Simulation summary

r2SCAN+U predicts that triplite-type Co2FO4P [C2/c] has an E_f of -2.12 eV/atom.

r2SCAN+rVV10 predicts that Al8As7Bi [F-43m] has a magnetization M of 0.00 μ_B/atom.

HSE06 predicts that Al2CaS2Se2 [Fddd] has an atomic volume of 23.5 A^3/atom.

r2SCAN gives Ag8F28Ga4Mg3Nb [P1] a bulk modulus of 53 GPa.

r2SCAN+D3 predicts that Te5Ti [Cmcm] has a weighted surface energy of the Wulff shape of 0.29 J/m2, a fractional area of the dominant set of symmetry-equivalent faces on the Wulff polyhedron of 41 %, a flatness of the Wulff construction of 2.07, a degree of elongation of the equilibrium particle shape of 1.28, a particle sphericity from the Wulff construction of 0.83 and a 5 nm particle formation energy of -0.317 eV/atom.

RPBE predicts that Al4Co5Fe(110) surface [P4/mmm] has a RPBE E_ads(N2, molecular) of -0.52 eV.

r2SCAN+rVV10 gives AsSe3Tl3 [R3m] a bulk modulus of 25 GPa.

r2SCAN predicts that petedunnite (CaZnSi2O6) [C2/c] (remark: with a line 85% as strong at 950 cm⁻¹) has a ν of the most intense IR absorption of 864 cm^-1.

DD-r2SCANH with spin-orbit coupling predicts that orthorhombic LaO3Sc has a theoretical band gap E_g of 6.64 eV. Measurements on it find a band gap of 6.0 eV (onset of optical conductivity).

r2SCAN gives FeY [Cmcm] an atomic volume of 22.1 A^3/atom.

r2SCAN+rVV10 predicts that S8Sb14Te13 [R-3] has an elastic shear modulus of 16 GPa and a modulus of elasticity of 39 GPa.

RPBE gives the (11-21) surface of Ni6Si2B [P-62m] a RPBE adsorption energy of H of -0.56 eV.

r2SCAN predicts that Fe7Ga3 [R-3m] has an atomic volume of 12.3 A^3/atom.

HSE06 predicts that chalcopyrite MgSiN2 [I-42d] has a theoretical E_g^dir of 4.96 eV. In the lab, MgSiN2 (Pna21) shows a smallest direct gap of 6.35 eV (film, optical transmittance).

r2SCAN gives O8Ra3Sb2 [R-3m] a STH binding energy of 0.987 eV and a position of the hole polaron level relative to the valence band edge of 2.66 eV.

r2SCAN+U predicts that Fe9O10 [P-1] has an atomic volume of 10.4 A^3/atom.

HSE06 gives pyrochlore Ho2Mn2O7 (remark: 4f levels left out) a theoretical E_g^dir of 2.72 eV.

r2SCAN gives the (201) surface of Pd8Zn2P [C2/m] (remark: on (201), next to Pd) a dissociative adsorption barrier of gas-phase H2O (r2SCAN) of 0.57 eV, a DFT-r2SCAN reaction barrier for H2O dissociation from the adsorbed molecular precursor of 1.07 eV, a TS energy for H2O bond scission calculated with the r2SCAN meta-GGA of 0.567 eV and a r²SCAN co-adsorption energy of adjacent H2O fragments of 0.05 eV.

r2SCANh gives AlO8VW2 [P2/c] an atomic volume of 10.2 A^3/atom.

r2SCAN predicts that Al2Li3 [R-3m] has a mass density of 1.54 g/cm^3, an energy relative to the most stable decomposition products of -8 meV/atom, a cohesive energy E_c of 2.58 eV/atom and a D(E_F) of 0.19 per eV per atom.

r2SCAN predicts that Ca2Rh3Si5 [Ibam] has an E_f of -0.84 eV/atom.

r2SCAN gives Na2Sn4O9 [P-3c1] a mass density of 5.97 g/cm^3, an energy relative to the most stable decomposition products of 65 meV/atom and a cohesive energy E_c of 4.54 eV/atom.

HSE06 predicts that YAl3N4 [Cm] has a theoretical band gap E_g of 3.71 eV.

r2SCAN+U predicts that MnNa2O8SrV2 [P2_1/c] (remark: the magnetic order is undecided) has a largest atomic magnetic moment of 4.17 μB, a magnetic polarization J of 0.32 T and an E(lowest non-FM order) − E(FM) of 0.0 meV per magnetic atom.

r2SCAN gives Na2Nd2PtO6 [C2] (remark: 4f levels left out) a theoretical band gap E_g of 2.52 eV.

r2SCAN gives Na2Zn2C12O12·2H2O [P2_1/c] an atomic volume of 10.6 A^3/atom.

r2SCAN gives a dilute Sc solute in Mo24ScW7 [Fm-3m] (remark: with the Sc on Mo) an impurity solution enthalpy of -0.19 eV, an enthalpy of solution of the dopant at saturation of -0.19 eV, a solute misfit volume ΔV of 2.5 Å^3 and a solute-vacancy binding energy of 0.05 eV.

r2SCAN predicts that AgAlTe4Zn2 [I-42m] has an E_f of -0.50 eV/atom.

r2SCAN+U predicts that Ni(ClO4)2 [R-3] has a sliding barrier ΔE_slide of 1.29 meV/Å² and a barrier height for layer gliding (at the higher-barrier gap where there are two) of 1.29 meV/Å².

DD-r2SCANH with spin-orbit coupling predicts that Ag2S4SiSr [I222] has a theoretical band gap E_g of 2.20 eV. When Ag2S4SiSr (tetragonal Ag2BaGeS4 type, I-42m) is measured, the band gap is 2.08 eV (powder, diffuse reflectance).

r2SCAN predicts that Ga16Ge8OS7(112) surface [I-4] has a specific surface energy of 0.72 J/m2.

the study of a defect (r2SCAN, along one configuration coordinate) predicts that a tin substitutional on phosphorus (Sn_P) in BeMgP4Si2 [I-4] has a defect luminescence FWHM at 300 K of 0.29 eV and a Huang–Rhys parameter S of the defect center of 6.4.